With vdW-DF2, we obtain for double perovskite cesium sodium yttrium chloride a Hill-averaged shear modulus G_H of 12.87 GPa, a modulus of elasticity (Hill average) of 32.72 GPa, an elastic constant C11 of 45.60 GPa, an elastic constant C12 of 12.93 GPa and an elastic constant C44 of 10.97 GPa.
With DFT (r2SCAN), we obtain for trigonal CdZn₂Se₃ (No. 156) a Hill-averaged shear modulus G_H of 23.49 GPa, a modulus of elasticity (Hill average) of 62.29 GPa, an elastic constant C11 of 94.39 GPa, an elastic constant C12 of 41.44 GPa and an elastic constant C13 of 38.40 GPa.
Calculations on tetragonal Pd₂Pt₃ (No. 139) with SevenNet-0 (machine-learned potential) yield a Hill-averaged shear modulus G_H of 50.96 GPa, a modulus of elasticity (Hill average) of 141.1 GPa, an elastic constant C11 of 307.0 GPa, an elastic constant C12 of 123.5 GPa, an elastic constant C13 of 187.0 GPa and an elastic constant C33 of 225.8 GPa.
Calculations on Cd5SSe4 (Immm) with PET-MAD-S 1.6 (machine-learned potential) yield a Hill-averaged shear modulus G_H of 31.56 GPa, a modulus of elasticity (Hill average) of 81.88 GPa, a ν_H of 0.297, an aggregate compressional wave velocity V_P of 4.025 km/s, a transverse wave speed c_T in a polycrystalline solid of 2.161 km/s and a θ_D^el of 255.0 K.
With PET-OMat-S (machine-learned potential), we obtain for rhombohedral Li₂SnWO₆ (No. 146) a Hill-averaged shear modulus G_H of 88.28 GPa, a modulus of elasticity (Hill average) of 215.9 GPa, an elastic constant C11 of 233.7 GPa, an elastic constant C12 of 52.54 GPa, an elastic constant C13 of 88.67 GPa and an elastic constant C33 of 246.2 GPa.
With SevenNet-0 (machine-learned potential), we obtain for monoclinic RuNiGeSi (No. 6) a Hill-averaged shear modulus G_H of 43.03 GPa and a modulus of elasticity (Hill average) of 117.1 GPa.
With MACE-MPA-0 (machine-learned potential), we obtain for Sr2TiHfO6 (P4mm) a Hill-averaged shear modulus G_H of 81.39 GPa, a modulus of elasticity (Hill average) of 203.4 GPa, an elastic constant C11 of 285.4 GPa, an elastic constant C12 of 99.94 GPa, an elastic constant C13 of 76.34 GPa and an elastic constant C33 of 179.7 GPa.
Calculations on monoclinic Hf₄PtZn (No. 12) with SevenNet-0 (machine-learned potential) yield a Hill-averaged shear modulus G_H of 19.23 GPa and a modulus of elasticity (Hill average) of 54.85 GPa.
With PET-OMat-S (machine-learned potential), we obtain for monoclinic Ta₂Ti₂Si₃Ge (No. 6) a Hill-averaged shear modulus G_H of 42.15 GPa and a modulus of elasticity (Hill average) of 115.6 GPa.
Calculations on CaRuO2Se (P4/mmm) with SevenNet-l3i5 (machine-learned potential) yield a Hill-averaged shear modulus G_H of 32.73 GPa, a modulus of elasticity (Hill average) of 88.72 GPa, an elastic constant C11 of 231.8 GPa, an elastic constant C12 of 139.6 GPa, an elastic constant C13 of 29.94 GPa and an elastic constant C33 of 137.5 GPa.
Experimentally, GaP (F-43m) has a shear modulus of 55.3 GPa (isotropic average of measured elastic constants), a Young's modulus of 140 GPa, a C11 of 138.2 GPa (single crystal, 300 K), a C12 of 62.03 GPa (zinc blende, 300 K) and a C44 of 70.5 GPa (cubic, single crystal). Calculations on GaP (gallium phosphide) with DFT (LDA) yield a Hill-averaged shear modulus G_H of 56.40 GPa, a modulus of elasticity (Hill average) of 139.9 GPa, an elastic constant C11 of 142.8 GPa, an elastic constant C12 of 63.49 GPa and an elastic constant C44 of 71.38 GPa.
Calculations on orthorhombic Sc₂TiFeO₆ (No. 38) with MACE-MPA-0 (machine-learned potential) yield a Hill-averaged shear modulus G_H of 24.11 GPa, a modulus of elasticity (Hill average) of 66.73 GPa, a ν_H of 0.384, an aggregate compressional wave velocity V_P of 6.746 km/s, a transverse wave speed c_T in a polycrystalline solid of 2.928 km/s and a θ_D^el of 382.2 K.